PBE run on dhcp Al (P63/mmc) finished: average volume per atom = 17 Å3/atom; vs experiment: Al (Fm-3m): volume 16.41 Å³/atom (diffraction)